Calculated properties

At the r2SCAN level, Ga substituting for B (GaB) (next to 2 As and 2 Sb) in B5P2As2Sb (space group Imm2, No. 44) (1-in-25 replacement) shows a lattice parameter a of 3.400 angstrom, a unit-cell parameter b of 3.395 angstrom, a c lattice constant of 24.20 angstrom, a ⟨d⟩ from the doped site to its 4 NNs of 2.362 angstrom and a volumetric strain based on volume per atom of 2.295 %.
At the r2SCAN level, N substituting for O (site 1 of 2) in CaNi4O8 (space group R-3m) (1 in 16) shows a lattice parameter a of 5.630 angstrom, a c lattice constant of 16.68 angstrom, a ⟨d⟩ from the doped site to its 3 NNs of 1.888 angstrom and a volumetric strain based on volume per atom of -1.006 %.
According to r2SCAN, Sb substituting for Mg (SbMg) in cubic dimagnesium germanide (1-in-32 replacement) has a lattice parameter a of 6.393 angstrom, a ⟨d⟩ from the doped site to its 4 NNs of 2.883 angstrom and a volumetric strain based on volume per atom of 1.224 %.
According to r2SCAN, TiRh6Al5 (space group Cmmm) has a lattice parameter a of 4.229 angstrom, a unit-cell parameter b of 12.68 angstrom, a c lattice constant of 6.036 angstrom, a ρ of 8.213 g/cm^3, an average distance from each atom to its closest neighbor of 2.587 angstrom and a closest atom–atom distance of 2.579 angstrom.
At the r2SCAN level, Br substituting for Se (BrSe) (next to 2 Mo and 1 W) in a sheet of WMoS2Se2 (1-in-12 replacement) shows a lattice parameter a of 3.258 angstrom, a unit-cell parameter b of 5.644 angstrom, a z_max − z_min of the atomic positions of 3.320 angstrom and a relative change in area per atom of 0.548 %.
At the r2SCAN level, Ag2CuAl (space group P4mm) shows a lattice parameter a of 2.989 angstrom and a c lattice constant of 6.770 angstrom.
At the r2SCAN level, pyrite sodium hyperoxide shows a lattice parameter a of 5.382 angstrom, a ρ of 2.343 g/cm^3, an average distance from each atom to its closest neighbor of 1.686 angstrom and a closest atom–atom distance of 1.346 angstrom. Measurements on NaO2 (Pa-3) find a = 5.49 Å (β, pyrite type) and a density of 2.21 g/cm³ (pyrite type (I), 298 K).
According to r2SCAN, InGaAl2S6 (space group C2/c, No. 15) has a lattice parameter a of 13.06 angstrom, a unit-cell parameter b of 11.85 angstrom and a c lattice constant of 6.670 angstrom.
At the r2SCAN level, Pt substituting for Fe in Ta4FeP (space group P4/mcc) (1 in 4) shows a lattice parameter a of 6.122 angstrom, a c lattice constant of 5.069 angstrom, a ⟨d⟩ from the doped site to its 10 NNs of 2.630 angstrom and a volumetric strain based on volume per atom of 1.551 %.
At the PBEsol level, Ru2Co2NiRh (space group Pmm2, No. 25) shows a lattice parameter a of 2.603 angstrom, a unit-cell parameter b of 3.627 angstrom, a c lattice constant of 7.647 angstrom, a ρ of 11.08 g/cm^3, an average distance from each atom to its closest neighbor of 2.452 angstrom and a mean bond length at the Ni site for 12-fold coordination of 2.560 angstrom.
At the r2SCAN level, Pd substituting for Ni (PdNi) (site 1 of 2) in Hf2ZrNi2Si3 (space group C2/m, No. 12) (1-in-12 replacement) shows a lattice parameter a of 9.878 angstrom, a unit-cell parameter b of 3.845 angstrom, a c lattice constant of 12.92 angstrom, a ⟨d⟩ from the doped site to its 4 NNs of 2.416 angstrom and a volumetric strain based on volume per atom of 0.761 %.
At the r2SCAN level, Pb substituting for Ag (PbAg) in Ag2IrF6 (space group P-31m, No. 162) (1-in-6 replacement) shows a lattice parameter a of 5.557 angstrom, a c lattice constant of 4.973 angstrom, a ⟨d⟩ from the doped site to its 6 NNs of 2.455 angstrom and a volumetric strain based on volume per atom of 0.530 %.
At the r2SCAN level, Nb4N5 (space group I4/m, No. 87) shows a lattice parameter a of 6.878 angstrom, a c lattice constant of 4.282 angstrom, a ρ of 7.241 g/cm^3, an average distance from each atom to its closest neighbor of 2.111 angstrom and a closest atom–atom distance of 2.080 angstrom. Measurements on Nb4N5 (I4/m) find a = 6.853, c = 4.27 Å (powder).
At the r2SCAN level, Sn substituting for Al (SnAl) (4-fold site) in Ba5InAl5 (space group P-6m2, No. 187) (1-in-15 replacement) shows a lattice parameter a of 6.098 angstrom, a ⟨d⟩ from the doped site to its 4 NNs of 2.870 angstrom and a volumetric strain based on volume per atom of 0.526 %.
At the PBEsol level, IrCoNiAl3 (space group P3m1, No. 156) shows a lattice parameter a of 4.104 angstrom and a c lattice constant of 5.042 angstrom.
According to r2SCAN, In substituting for Fe (InFe) in Heusler Co2FeSi (1-in-8 replacement) has a lattice parameter a of 5.636 angstrom, a ⟨d⟩ from the doped site to its 8 NNs of 2.525 angstrom and a volumetric strain based on volume per atom of 1.950 %.
At the r2SCAN level, P substituting for S (PS) (next to 2 Cd, 1 Cu and 1 Ga) in CuCdGaS3 (space group Cm, No. 8) (1-in-18 replacement) shows a lattice parameter a of 12.90 angstrom, a unit-cell parameter b of 3.820 angstrom, a c lattice constant of 5.585 angstrom, a ⟨d⟩ from the doped site to its 4 NNs of 2.350 angstrom and a volumetric strain based on volume per atom of 0.285 %.
According to HSE06, Te substituting for Al (TeAl) in aluminium oxide (space group Pbcn, No. 60) (Te doping level: 12.5%) has a lattice parameter a of 7.156 angstrom, a unit-cell parameter b of 4.988 angstrom, a c lattice constant of 5.069 angstrom, a ⟨d⟩ from the doped site to its 6 NNs of 2.307 angstrom and a volumetric strain based on volume per atom of 9.264 %.
According to r2SCAN, Ge substituting for Si (GeSi) (10-fold site) in Co2AuSi4 (space group R-3m, No. 166) (1-in-16 replacement) has a lattice parameter a of 3.685 angstrom, a c lattice constant of 24.78 angstrom, a ⟨d⟩ from the doped site to its 10 NNs of 2.535 angstrom and a volumetric strain based on volume per atom of 0.770 %.
According to r2SCAN, aluminium (space group P4132, No. 213) has a lattice parameter a of 6.901 angstrom.
At the r2SCAN level, Mn substituting for Fe (MnFe) in Fr3FeF6 (space group Fm-3m, No. 225) (1-in-4 replacement) shows a lattice parameter a of 9.626 angstrom, a ⟨d⟩ from the doped site to its 6 NNs of 1.941 angstrom and a volumetric strain based on volume per atom of -0.276 %.
According to PBEsol, CrMn2Si (space group P4/mmm, No. 123) has a lattice parameter a of 2.784 angstrom and a c lattice constant of 5.486 angstrom.
According to r2SCAN, Sb substituting for Ti (SbTi) in Ag4TiTe4 (space group I-42m, No. 121) (1-in-4 replacement) has a lattice parameter a of 6.432 angstrom, a c lattice constant of 12.98 angstrom, a ⟨d⟩ from the doped site to its 4 NNs of 2.959 angstrom and a volumetric strain based on volume per atom of 1.445 %.
According to r2SCAN, In7P2As2Sb3 (space group I-4m2, No. 119) has a lattice parameter a of 4.415 angstrom and a c lattice constant of 43.71 angstrom.
According to PBEsol, Zn substituting for Cu in MgAgCu (space group P4/nmm) (1 in 8) (remark: doubtful: the k-mesh, or the interpolation on it, may be too coarse) has a lattice parameter a of 3.075 angstrom and a c lattice constant of 9.920 angstrom.
According to r2SCAN, Pt substituting for Ir (PtIr) (next to 6 Hf, 4 Ir and 2 Mg) in MgHf5Ir6 (space group C2/m, No. 12) (1-in-12 replacement) has a lattice parameter a of 8.359 angstrom, a unit-cell parameter b of 13.13 angstrom, a c lattice constant of 4.354 angstrom, a ⟨d⟩ from the doped site to its 12 NNs of 2.915 angstrom and a volumetric strain based on volume per atom of 0.128 %.
According to r2SCAN, Mg4Sc5Al (space group P4/mmm, No. 123) has a lattice parameter a of 3.538 angstrom, a c lattice constant of 17.89 angstrom, a ρ of 2.588 g/cm^3, an average distance from each atom to its closest neighbor of 3.063 angstrom and a closest atom–atom distance of 2.981 angstrom.
At the PBEsol level, Rb3SbF6 (space group R3, No. 146) shows a lattice parameter a of 6.787 angstrom and a c lattice constant of 15.69 angstrom.
According to r2SCAN, C substituting for N in Zr3GaN (space group Cmcm) (1 in 6) has a lattice parameter a of 3.398 angstrom, a unit-cell parameter b of 11.44 angstrom, a c lattice constant of 8.885 angstrom, a ⟨d⟩ from the doped site to its 6 NNs of 2.296 angstrom and a volumetric strain based on volume per atom of 0.626 %.
According to PBEsol, NiMn6Pd (space group Pmm2, No. 25) (remark: doubtful) has a lattice parameter a of 2.530 angstrom, a unit-cell parameter b of 8.078 angstrom, a c lattice constant of 4.301 angstrom, a ρ of 9.347 g/cm^3, an average distance from each atom to its closest neighbor of 2.421 angstrom and a mean bond length at the Ni site for 12-fold coordination of 2.522 angstrom.
At the r2SCAN level, Sc3Ti2N4 (space group C2/m, No. 12) shows a lattice parameter a of 5.367 angstrom, a unit-cell parameter b of 3.099 angstrom, a c lattice constant of 12.90 angstrom, a ρ of 4.478 g/cm^3, an average distance from each atom to its closest neighbor of 2.163 angstrom and a mean bond length at the Ti site for 6-fold coordination of 2.155 angstrom.
At the r2SCAN level, Mo substituting for Ir (MoIr) in NbIr3 (space group Pm-3m, No. 221) (1-in-24 replacement) shows a lattice parameter a of 3.905 angstrom, a ⟨d⟩ from the doped site to its 12 NNs of 2.766 angstrom and a volumetric strain based on volume per atom of 0.404 %.